First-principles data

Task: estimate the HSE06@PBE result for KHF2 [I4/mcm] (+2.4% biaxial strain in the (110) plane).
Answer: calculated band gap 9.5 eV

Q: What does PBE give for HfZr2Nb2N5 [No. 160] (P = 12 GPa)?
A: The calculated band gap is 0.0 eV.

Q: What does PBE give for TaAs [P-6m2] (-1.5% biaxial strain in the (0001) plane)?
A: The calculated band gap is 0.0 eV.

Experimentally, unstrained TaGe2 (C40, P6222) has a band gap of 0 eV (a metal, no gap).
Q: What does PBEsol give for tantalum digermanide (TaGe2) [No. 180] (+0.5% axial strain in the [0001] direction)?
A: The calculated band gap is 0.0 eV.

Task: estimate the PBEsol result for ordered In0.4Al0.6As [No. 160] ((0001) in-plane biaxial strain of -1.5%).
Answer: calculated band gap 0.7 eV

In the lab, unstrained LaScO3 (Pnma) shows a band gap of 6.0 eV (onset of optical conductivity).
Q: What does MS2 give for LaScO3 [R-3c] (on the lattice of LaLuO3)?
A: The calculated band gap is 4.3 eV.

Q: What does HSE06@PBE give for hafnium germanate (HfGeO4) [No. 65] ((010) in-plane biaxial strain of -2.4%)?
A: The calculated band gap is 3.8 eV.

Q: What does HSE06 give for ordered Mg0.5Cd0.5F2 [No. 65] ((010)-plane biaxial strain: +3%, cell clamped out of plane)?
A: The calculated band gap is 6.1 eV.

Measurements on unstrained La2O3 (P-3m1) find a band gap of 6.0 eV (approximate).
Task: estimate the r2SCANh+D4 result for hexagonal lanthanum sesquioxide ((0001) in-plane biaxial strain of -1.5%).
Answer: calculated band gap 5.2 eV

Task: estimate the HSE06@PBE result for CdPbSe2 [No. 115].
Answer: calculated band gap 1.3 eV

Q: What does PBEsol give for In2GaAs3 [No. 156] (cell parameters taken from In2GaP3) (remark: doubtful: the gap is so narrow that the bands may be crossed or inverted)?
A: The calculated band gap is 0.1 eV.

Q: What does WC give for ordered InP0.5Sb0.5 [No. 156] (cell parameters taken from In2AsSb)?
A: The calculated band gap is 0.0 eV.

Task: estimate the HSE06@PBE result for Li2GaAlO4 [No. 12] ((010) in-plane biaxial strain of -1.5%).
Answer: calculated band gap 6.8 eV

Q: What does PBEsol give for ordered Al0.5Ga0.5As [No. 216]?
A: The calculated band gap is 0.8 eV.

Task: estimate the HSE06@PBE result for Al3N2P [Amm2].
Answer: calculated band gap 1.5 eV

Task: estimate the HSE06@PBE result for zinc aluminate spinel [No. 227] (+0.75% axial strain in the [111] direction).
Answer: calculated band gap 5.9 eV

In experiments on Cd0.5Zn0.5S0.5Se0.5 (wurtzite, P63mc), the band gap is 2.43 eV (film, 300 K, optical transmission).
Task: estimate the PBE result for CdZnSSe [No. 156].
Answer: calculated band gap 0.7 eV

Q: What does PBE give for MgZnGeO4 [I212121] (-1.2% uniaxial strain along [010])?
A: The calculated band gap is 2.5 eV.

Task: estimate the PBE0 result for Ga2AlP2N [No. 156].
Answer: calculated band gap 0.5 eV

Q: What does rSCAN give for ordered W0.625Mo0.375 [No. 3]?
A: The calculated band gap is 0.0 eV.

Task: estimate the PBEsol result for CsKPdBr4 [No. 47].
Answer: calculated band gap 1.2 eV

Task: estimate the PBEsol result for CdCoSeTe [Cm].
Answer: calculated band gap 0.0 eV

Task: estimate the HSE06@PBE result for ordered In0.5Al0.5Sb [No. 156] (shear strain of +5.4% between the [11-20] and [0001] directions).
Answer: calculated band gap 1.0 eV

Task: estimate the PBE+D3(BJ) result for a 2D form of MgZnPI (uniaxial strain of +1% in the sheet plane, transverse to the shortest primitive vector).
Answer: calculated band gap 1.1 eV

Q: What does HSE06@PBE give for Pb3Cd2Se5 [No. 12] ((001)-plane biaxial strain: +2%, cell clamped out of plane)?
A: The calculated band gap is 1.0 eV.

Task: estimate the HSEsol result for a 2D form of ordered Mo0.5W0.5S2 (uniaxial strain of +3% in the sheet plane, transverse to the shortest primitive vector).
Answer: calculated band gap 2.0 eV

Q: What does LDA (VWN) give for CdMg2Se3 [No. 164]?
A: The calculated band gap is 0.7 eV.

Task: estimate the PBE0@PBE result for a 2D form of BiSbS3.
Answer: calculated band gap 1.8 eV

Task: estimate the HSE06+D3(BJ)-ATM result for ordered Mg0.75Zn0.25O [No. 65] ((001) in-plane biaxial strain of +2.4%).
Answer: calculated band gap 4.8 eV

Q: What does HSE06@PBE give for Y3AlN4 [No. 8]?
A: The calculated band gap is 2.9 eV.

Q: What does HSE06 give for ScAlO3 [Cm] (-2.4% uniaxial strain along [100])?
A: The calculated band gap is 5.0 eV.

Experiment gives unstrained BAs (zincblende, F-43m) a band gap of 1.82 eV.
Task: estimate the PBEsol result for boron monoarsenide (BAs) [No. 216] (cell parameters taken from BP).
Answer: calculated band gap 0.9 eV